DFT results

Within rev-vdW-DF2, NbOCl<sub>3</sub> (niobium(V) oxychloride) (P4<sub>2</sub>/mnm, No. 136) (at 4.5 GPa) is found to have a hole mass (harmonic mean over directions) of 1.171 m_e.
LaLuO<sub>3</sub> (lanthanum lutetium oxide) (P3m1, No. 156) (+1.6% biaxial strain in the (0001) plane) was studied in MACE-MPA-0 (machine-learned potential), where its lowest optical phonon at the zone centre (negative if imaginary) equals 79.95 cm⁻¹.
Zr<sub>6</sub>CN<sub>5</sub> (C2/m, No. 12) (+0.5% biaxial strain in the (010) plane) was studied in PBE, where its longest distance from C to its first shell of neighbours equals 2.304 Å and its strain normal to the (010) plane equals -0.193 %.
orthorhombic barium plumbate was studied in r²SCAN (remark: doubtful: two programs disagree under PBEsol), where its hole mass (harmonic mean over directions) equals 0.637 m_e.
FePdB<sub>2</sub> (Amm2, No. 38) was studied in PBEsol, where its density of states within about 0.2 eV of the Fermi level equals 0.410 states/eV per atom, its mean Fermi velocity equals 3.536 10⁵ m/s, its spin polarisation near the Fermi level equals -16.59 % and its largest spin moment on one atom equals 1.510 μB.
WMo<sub>3</sub>N<sub>4</sub> (P6<sub>3</sub>mc, No. 186) (+1% biaxial strain in the (0001) plane) was studied in PBEsol, where its density of states within about 0.4 eV of the Fermi level equals 0.393 states/eV per atom, its energy relative to the unstrained cell equals 4.003 meV/atom and its mean in-plane stress, positive in tension equals 6.090 GPa.
Within LDA, InP (indium(III) phosphide) (+2% biaxial strain in the (001) plane) is found to have a volume of 25.3 Å³/atom. As measured, unstrained InP (F-43m) has a volume of 25.27 Å³/atom (diffraction).
Within PBE, HfTiO<sub>4</sub> (hafnium titanate) (Cm, No. 8) (+1% biaxial strain in the (010) plane) (remark: doubtful) is found to have an electron effective mass of 4.13 m_e.
Within PBEsol, Cr<sub>3</sub>Ge (Pm-3n, No. 223) (-2% uniaxial strain along [110]) is found to have a density of 8.253 g/cm³, a mean distance to the nearest neighbour of 2.315 Å, a shortest distance from Ge to its first shell of neighbours of 2.493 Å, a longest distance from Ge to its first shell of neighbours of 2.537 Å and a mean transverse strain of 0.546 %. In experiments on unstrained Cr3Ge (cubic, Pm-3n), the density is 7.68 g/cm³.
Within MS2, TiNiAl<sub>2</sub> (Pmn2<sub>1</sub>, No. 31) is found to have a theoretical band gap of 0.00 eV.
Within PET-OMat-S (machine-learned potential), WMoN<sub>2</sub> (P-3m1, No. 164) (-2% biaxial strain in the (0001) plane) is found to have an energy relative to the unstrained cell of 18.06 meV/atom and a mean in-plane stress, positive in tension of -14.72 GPa.
Ba<sub>2</sub>HfPbO<sub>6</sub> (P4/mmm, No. 123) was studied in SevenNet-0 (machine-learned potential), where its volume equals 15.6 Å³/atom.
InGa<sub>2</sub>AlSe<sub>4</sub> (P3m1, No. 156) (+2% biaxial strain in the (0001) plane) was studied in r2SCAN+D4, where its theoretical band gap equals 0.90 eV.
fluorite-type PtSn2 (Fm-3m) was studied in PBE, where its formation energy equals -0.44 eV/atom.
Ba2TiTaO6 (Fm-3m) was studied in MACE-MPA-0 (machine-learned potential), where its formation energy equals -3.17 eV/atom.
TaWMo<sub>2</sub>S<sub>8</sub> (P-6m2, No. 187) was studied in LDA (remark: doubtful), where its density of states within about 0.4 eV of the Fermi level equals 0.175 states/eV per atom.
A sheet of Mn2AsPS6 was studied in r²SCAN (remark: doubtful), where its electron affinity equals 5.49 eV.
Within MACE-MPA-0 (machine-learned potential), Ta<sub>3</sub>Zr<sub>2</sub>N<sub>5</sub> (R-3m, No. 166) is found to have a shear modulus (Hill average) of 61.45 GPa, a Young's modulus (Hill average) of 172.8 GPa, an elastic constant C11 of 396.3 GPa, an elastic constant C12 of 287.9 GPa, an elastic constant C13 of 268.0 GPa and an elastic constant C33 of 346.0 GPa.
In<sub>2</sub>TeSe (R3m, No. 160) (-4.5% biaxial strain in the (0001) plane) was studied in PBE+D3(BJ), where its volume equals 30.2 Å³/atom.
Within PBE, InGaSe<sub>2</sub> (I222, No. 23) (on the lattice of InGaTe2) is found to have a theoretical band gap of 0.50 eV.
Within rigid-ion Morse (force field), BaSrTi2O6 (P4mm) (-1.6% uniaxial strain along [110]) (remark: doubtful) is found to have a volume of 12.4 Å³/atom.
Within PBE, BaSrHf2O6 (Fm-3m) is found to have a lowest optical phonon at the zone centre (negative if imaginary) of -122.9 cm⁻¹.
brookite TiO2 (Pbca) (+1.2% biaxial strain in the (001) plane) was studied in PBEsol, where its lattice constant a equals 5.192 Å, its lattice constant b equals 9.295 Å, its lattice constant c equals 5.382 Å, its density equals 4.085 g/cm³, its mean distance to the nearest neighbour equals 1.892 Å and its shortest distance from O to its first shell of neighbours equals 1.871 Å. When TiO2 (Pbca) is measured, a = 5.138 Å (single crystal, 298 K, single-crystal X-ray diffraction, on the paper's own axes). When unstrained TiO2 (brookite, Pbca) is measured, the density is 4.14 g/cm³ (printed as specific gravity).
Within PBEsol, BaSnZrNbO<sub>6</sub> (F-43m, No. 216) is found to have a volume of 13.8 Å³/atom.
Within PBE, t-hafnia (at 10 GPa) (remark: doubtful) is found to have a static dielectric constant of 43.8. In experiments on HfO2 (phase not stated) at ambient pressure, the static permittivity is 24.
Within PET-OMat-S (machine-learned potential), BaNiF4 (Cmc21) (-0.75% uniaxial strain along [100]) is found to have an energy relative to the unstrained cell of 0.218 meV/atom and a uniaxial stress, positive in tension of -0.634 GPa.
A 2D form of WMoSe<sub>4</sub> (+1.5% uniaxial strain in its plane, at right angles to a shortest lattice vector, other dimensions held) was studied in PBEsol (remark: without LO-TO splitting), where its highest zone-center phonon equals 341 cm-1.
Within WC, Sr2TiMnO6 (P4/mmm) (remark: not the ground state; doubtful: it includes the strain energy of another functional's geometry) is found to have a formation energy of -3.04 eV/atom.
Within PET-OMat-S (machine-learned potential), KNaH<sub>2</sub> (P4/mmm, No. 123) (+3% shear strain between [110] and [001]) is found to have a lowest optical phonon at the zone centre (negative if imaginary) of -122.4 cm⁻¹.
Within r2SCAN+rVV10, WMo3S5Se3 (Pm) (+1% uniaxial strain along [010]) is found to have a theoretical band gap of 0.82 eV.
Within PBEsol, Sc<sub>2</sub>Hf<sub>3</sub>C<sub>4</sub>B (R3m, No. 160) is found to have a formation energy of -0.64 eV/atom.
Within PBE, Hf<sub>2</sub>Zr<sub>3</sub>O<sub>10</sub> (I4/mmm, No. 139) (+2% biaxial strain in the (001) plane) is found to have a hole mass (harmonic mean over directions) of 0.710 m_e.